Computed values

monoclinic Rb2KYF6 by DFT-r2SCAN => bulk modulus B 34 GPa
Ba3LaIr2O9 (barium lanthanum iridium oxide) (space group #194), neutral vacancy on the oxygen sublattice, O-rich growth conditions by DFT-PBEsol => defect formation enthalpy ΔH_f 3.1 eV
CaFe2P2 (calcium iron phosphide) (space group #139) by r2SCAN+rVV10 => bulk modulus B 63 GPa
BaMg2Ge2 (barium magnesium germanide) (space group #139) by r2SCAN+rVV10 => magnetic moment 0.0 Bohr magnetons per atom
Ni20Sn3B6 (nickel tin boride) (space group #225) by DFT-r2SCAN => magnetic moment 0.0 Bohr magnetons per atom
Ta2Te (space group P4/nmm) by r2SCAN+rVV10 => interlayer slip barrier per unit area 3.70 meV/Å^2, interlayer slip barrier (harder-to-shear interface if there are two) 3.70 meV/Å^2
Ba4 Cu6 Dy2 Ni1 O15 (space group #65) by DFT-r2SCAN (remark: 4f moments left out) => magnetic moment 0.0 Bohr magnetons per atom
Mg2Au (space group Pnma), (101) surface by DFT-r2SCAN => work function φ 3.8 eV
intermetallic MgHfCu4 (space group #216) by DFT-r2SCAN => magnetic moment 0.0 Bohr magnetons per atom
1T-PtS2 (space group #164) by r2SCAN+D4 => shear modulus G 33 GPa, Young's modulus E 80 GPa
SnO2 (tin oxide) (space group #60) by DFT-r2SCAN (remark: no self-trapped carrier was found) => self-trapping energy of the electron polaron 0.00 eV, small electron polaron binding energy on a metal or metalloid site 0.00 eV
Bi1 Cl2 Nd1 O2 (space group #99) by DFT-HSE06 (remark: 4f levels left out) => calculated direct band gap 3.92 eV
ThTa2O7 (thorium tantalum oxide) (space group #12), (11-1)-oriented surface by DFT-r2SCAN => surface energy γ 1.0 J m⁻²
NdFe5Ga7 (space group Imm2) by DFT-r2SCAN (remark: 4f levels left out) => calculated electronic band gap 0.0 eV
MnMoO4 (manganese molybdenum oxide) (space group #2) by r2SCAN+U => volume per atom 14 Å^3/atom; vs experiment: MnMoO4 (C2/m): volume 14.23 Å³/atom (diffraction)
Pb2MgO5 (lead magnesium oxide) (space group #63), copper incorporated on the magnesium sublattice by r2SCAN, against HSE06's band edges => donor CTL below the CB minimum 0.10 eV, min(E_T − E_V, E_C − E_T) for the deepest defect level 0.61 eV